First-principles data

According to r²SCAN, W<sub>2</sub>Ni<sub>3</sub>As (P6<sub>3</sub>/mmc, #194) has a modulus of rigidity of 137 GPa and an E of 352 GPa.
According to r²SCAN, K<sub>2</sub>NiC<sub>2</sub> (P-3m1, #164) has a modulus of rigidity of 18 GPa and an E of 46 GPa.
At the r2SCAN+rVV10 level, CaSi<sub>5</sub>P<sub>5</sub>F<sub>2</sub> (P-3m1, #164) shows a modulus of rigidity of 31 GPa and an E of 75 GPa.
According to r2SCAN+rVV10, CuO (copper(II) oxide) (P4<sub>2</sub>/mmc, #131) has a modulus of rigidity of 27 GPa and an E of 78 GPa. Experiment gives CuO (C2/c) a shear modulus of 47 GPa (polycrystal, measured elastic data extrapolated to full density) and a Young's modulus of 125 GPa (polycrystal, measured elastic data extrapolated to full density).
At the r²SCAN level, LaHgCd (P6/mmm, #191) shows a modulus of rigidity of 23 GPa and an E of 61 GPa.
According to r²SCAN, VGa (P4/mmm, #123) has a modulus of rigidity of 68 GPa and an E of 172 GPa.
At the r2SCAN+rVV10 level, NaIn<sub>5</sub>Se<sub>5</sub>S<sub>3</sub> (Cm, #8) shows a modulus of rigidity of 10 GPa and an E of 26 GPa.
At the r²SCAN level, KSrIr4Si4 (P4/mmm) shows a modulus of rigidity of 61 GPa and an E of 138 GPa.